Simulation summary

When bulk ZrO2 (phase not stated) is measured, the band gap is 5.68 eV.
Q: What does HSE06@PBE give for the (100) facet of ferroelectric orthorhombic zirconium oxide (5.3 Å thick film)?
A: The calculated VBM–CBM gap is 5.7 eV.

Task: estimate the PBE0@PBE result for Ga$_{4}$SeS$_{3}$ in Cm.
Answer: calculated VBM–CBM gap 2.9 eV

When bulk Co (P63/mmc) is measured, the band gap is 0 eV (a metal, no gap).
Q: What does LDA give for the (0001) facet of hcp cobalt metal in P6$_{3}$/mmc (15.8 Å thick film)?
A: The calculated VBM–CBM gap is 0.0 eV.

Q: What does PBEsol give for a (10$\bar{1}$0)-oriented film of MnNbAs$_{2}$ (about 9 Å thick, with tin in place of the outermost arsenic)?
A: The calculated VBM–CBM gap is 0.0 eV.

Task: estimate the HSEsol result for the (010) facet of Ag$_{3}$In$_{2}$BiO$_{6}$ in C2/m (15.3 Å thick film).
Answer: calculated VBM–CBM gap 2.5 eV

Q: What does PBE give for a freestanding sheet of WMoSe$_{3}$S?
A: The calculated VBM–CBM gap is 1.6 eV.

Q: What does r2SCAN+rVV10 give for W$_{2}$SSe$_{3}$ in P2/m?
A: The calculated VBM–CBM gap is 0.9 eV.

In experiments on K2SiF6 (Fm-3m), the optical gap is 9.6 eV (powder, 7.3 K, exciton peak in synchrotron VUV luminescence excitation spectrum).
Q: What does PBE give for cubic K2SiF6 in Fm-3m?
A: The calculated VBM–CBM gap is 7.4 eV.